First-principles data

PBE+D3 predicts that KAuO2 [Cmcm] (remark: doubtful) has a hole effective mass (harmonic mean over directions) of 2.363 m_e.

HSE06@PBE predicts that LiNbO3 [Pnma] has a theoretical band-gap energy of 4.47 eV. In the lab, LiNbO3 (R3c) shows a band gap of 4.0 eV (approximate value).

r2SCAN meta-GGA predicts that LaIr3 [R-3m] (+3% uniaxial strain along [1-100]) (remark: doubtful: the cells may differ in a second way, such as a distortion that only some of them made, so their differences needn't come from the stated change) has a DOS within ~0.4 eV of E_F of 0.826 states/eV per atom, a strain energy per atom of 6.389 meV per atom and a uniaxial stress (tension positive) of 4.813 GPa.

DFT (PBEsol) gives Ge2Si3 [R3m] (+2% biaxial strain in the (0001) plane) a unit cell dimension c of 47.42 angstrom, a calculated density of 3.509 g/cm3, a mean nearest-neighbour distance of 2.390 angstrom, a shortest Ge–neighbor distance in the first coordination shell of 2.402 angstrom, a longest Ge bond length in the first coordination shell of 2.456 angstrom and an out-of-plane strain normal to (0001) of -0.793 %.

DFT (PBE) predicts that ordered Sr0.875Ca0.125SnO3 [Pm-3m] (remark: doubtful) has a hole effective mass (harmonic mean over directions) of 1.038 m_e.

rigid-ion Morse (force field) gives Mg5ZnO6 [Cmmm] (+0.5% biaxial strain in the (001) plane) a V/N of 9.5 A^3/atom.

rev-vdW-DF2 predicts that TeI2 [P4_2/mnm] has a theoretical lowest direct bandgap of 0.701 eV.

Stillinger-Weber (force field) gives ordered HgS0.5Te0.25Se0.25 [P-4m2] (+3.6% biaxial strain in the (110) plane, other dimensions held) a strain energy per atom of 25.59 meV per atom and a direction-averaged in-plane stress σ_ip (positive for tension) of 3.845 GPa.

DFT-LDA predicts that InB7N8 [Imm2] (remark: doubtful: the gap is so narrow that the bands may be crossed or inverted) has a theoretical band-gap energy of 0.13 eV.

DFT-LDA predicts that 2H-CuAlO2 has a V/N of 9.6 A^3/atom. When CuAlO2 (P63/mmc) is measured, the volume is 9.99 Å³/atom (diffraction).

DFT (PBEsol) predicts that CoNiAl3 [R3m] (-2% biaxial strain in the (0001) plane) has an out-of-plane strain normal to (0001) of 2.293 %.

PET-OMat-S (machine-learned potential) gives CsBe2BO3F2 [R32] (at 5 GPa) a V/N of 12.6 A^3/atom. As measured, CsBe2BO3F2 (R32) at ambient pressure has a volume of 13.58 Å³/atom (293 K, diffraction).

PET-MAD-S 1.6 (machine-learned potential) gives Li2MgSb [P6_3/mmc] (remark: without LO-TO splitting) a top zone-centre optical mode of 360 1/cm.

DFT (PBEsol) predicts that Sr2GeMnO6 [P-3m1] (remark: not the ground state) has a maximum site-projected spin moment of 2.372 Bohr magnetons.

DFT (PBEsol) predicts that M'-YTaO4 [P2/c] (-2% uniaxial strain along [001]) has a unit-cell edge length a of 5.129 angstrom, a unit-cell edge length b of 5.462 angstrom, a unit cell dimension c of 5.181 angstrom, a calculated density of 7.684 g/cm3, a mean nearest-neighbour distance of 1.973 angstrom and a shortest Y–neighbor distance in the first coordination shell of 2.255 angstrom. In experiments on YTaO4 (M' monoclinic, P2/c), the density is 7.55 g/cm³ (lightly doped phosphor). In experiments on YTaO4 (P2/c), a = 5.109, c = 5.296 Å (powder, synchrotron X-ray diffraction, on the paper's own axes).

PBE+U predicts that LiHgMnF6 [C2/c] has a V/N of 13.7 A^3/atom.